Simulation summary

| formula | symmetry | system | theory | remark | average volume per atom [A^3/atom] | measured |
|---|---|---|---|---|---|---|
| N₃Nb₂Ta | Cm | uniaxial strain ∥ [010]: +0.75% | PET-MAD-S 1.6 (machine-learned potential) | - | 10.9 | - |
| As₃BiGa₃In | Amm2 | 4 GPa | PBEsol | - | 24.6 | - |
| GePdPt₇Si₇ | Pm | biaxially strained by +3% in the (001) plane | r2SCAN | - | 15.7 | - |
| delta′-Ti2N | I41/amd | at 7.5 GPa | GFN1-xTB (tight binding) | - | 11.8 | Ti2N (I41/amd) at ambient pressure: volume 12.58 Å³/atom (diffraction) |
| AlAs₃Ga₅P₃ | Pm | biaxially strained by +1.2% in the (010) plane | PET-OMAD-S+D3(BJ) (machine-learned potential) | - | 21.1 | - |
| rock-salt hafnium carbide | Fm-3m | - | PBE | - | 12.6 | - |
| S₄TiZr | P-4m2 | - | PET-OMat-S (machine-learned potential) | - | 19.7 | - |
| HfZrSi2O8 | I-4m2 | -2.4% uniaxial strain along [100] | PET-MAD-S 1.6 (machine-learned potential) | - | 10.7 | - |
| 2H-tungsten diselenide | - | biaxially strained by +1.5% in the (0001) plane | PBE+D3(BJ) | - | 20.4 | unstrained WSe2 (P63/mmc): volume 20.15 Å³/atom (diffraction) |
| Ge2Sn5C | Pm | - | PET-MAD-S 1.6 (machine-learned potential) | - | 26.8 | - |
| WC-type chromium monocarbide | - | - | PBE | - | 8.3 | - |
| CSn₃ | P3m1 | - | TPSS | doubtful | 23.8 | - |
| Se₄VW | Cmmm | - | MACE-MPA-0 (machine-learned potential) | - | 21.7 | - |
| Ge₅Si | I-4m2 | - | PBE | - | 23.3 | - |
| HZO (HfZrO₄) | P4/mmm | - | PBEsol | - | 10.7 | - |
| scheelite-type sodium lanthanum tungstate | I-4 | - | r2SCAN | - | 13.8 | - |
| MgLaYO4 | I4mm | - | r2SCAN | - | 12.7 | - |
| Cd4SSeTe2 | P3m1 | P3m1 order with 30% unlike pairs | Stillinger-Weber (force field) | - | 29.9 | - |
| Cr₂Si₆Ti | C222 | - | SevenNet-l3i5 (machine-learned potential) | - | 12.7 | - |
| CuAu-ordered AlGaN₂ | - | - | PBE | - | 11.2 | - |
| KMoS₂ | P-1 | uniaxial strain ∥ [100]: +2% | PBE | - | 20.2 | - |
| zinc-blende boron phosphide | - | biaxially strained by +1.6% in the (001) plane | GFN1-xTB (tight binding) | - | 12.2 | unstrained BP (F-43m): volume 11.68 Å³/atom (diffraction) |
| O₈Si₃Sn | C2 | - | rigid-ion Morse (force field) | - | 14.8 | - |
| AgAlSSe | R3m | biaxially strained by -3% in the (0001) plane | revPBE+D3(BJ) | - | 22.0 | - |